| compound | space group | method | remark | result | expt. |
|---|---|---|---|---|---|
| MnCoP2 | Pmc21 | DFT (r2SCAN) | - | maximum atomic magnetic moment μ_max 1.79 μ_B; net magnetization 0.00 T; Fermi-level spin polarization magnitude 0.00 %; energetic preference for ferromagnetism over the lowest-lying alternative ordering -6 meV per magnetic atom | - |
| Ce4Sb3 | I-43d, #220 | DFT (r2SCAN) | the magnetic order is undecided | maximum atomic magnetic moment μ_max 1.33 μ_B; net magnetization 0.36 T; Fermi-level spin polarization magnitude 81 % | ordered moment = 1.24 μB (for Ce, roughly, at 2 K, by neutron diffraction) |